DFT results

r2SCAN+rVV10 gives a Ba_Sr center in double perovskite Sr₂AlTaO₆ (1/8 substitution) a substitution energy of 0.39 eV.

PBEsol predicts that a neutral Ga vacancy in NbGaF6 (R-3) (32-atom cell) has a mean outward shift of the defect site's first shell of neighbours of -0.029 Å and a largest shift of a host atom of 0.262 Å.

r2SCAN+rVV10 gives a Mo_Si center in β-Y₂Si₂O₇ (1/6 substitution) a substitution energy of 4.84 eV.

mBEEF gives Al substituting for Zn in PtAu2Zn (P4mm) (1 in 8) a density of states within about 0.4 eV of the Fermi level of 0.306 states/eV per atom.

r2SCAN gives an As_O center (site 1 of 3) in orthorhombic Ta₂O₅ (Pmmn, #59) (2.5% As-doped) a net spin moment of the cell of 1 μB and a largest spin moment on one atom of 0.455 μB.

HSE06 gives CoAgAl2 (Cmme) a density of states within about 0.4 eV of the Fermi level of 0.120 states/eV per atom and a highest zone-centre vibration of the computed cell of 440.4 cm⁻¹.

r2SCAN gives a Br_C center in rock-salt NbC (1/16 substitution) a density of states within about 0.4 eV of the Fermi level of 0.308 states/eV per atom.

PBEsol gives orthorhombic Pb₃O₄ (Pbam, #55) a volume of 16.6 Å³ per atom. When Pb3O4 (P42/mbc) is measured, the volume is 18.20 Å³/atom (293 K, diffraction).

optB86b-vdW gives the (11-20) surface of RuRh2Pd (R-3m) (8.0 Å film) a work function of 4.78 eV.

PBEsol predicts that a (001) slab of α-Mg₂C₃ (9.3 Å slab) has an ionization potential of 3.69 eV.

MS-PBEl predicts that a (112̄0) slab of WC-type ZrSe (15.9 Å slab) has an ionization potential of 3.23 eV.

HSE06 gives a (110) slab of orthorhombic Ba₃Au (Cmcm, #63) (12.6 Å slab) a density of states within about 0.2 eV of the Fermi level of 1.009 states/eV per atom.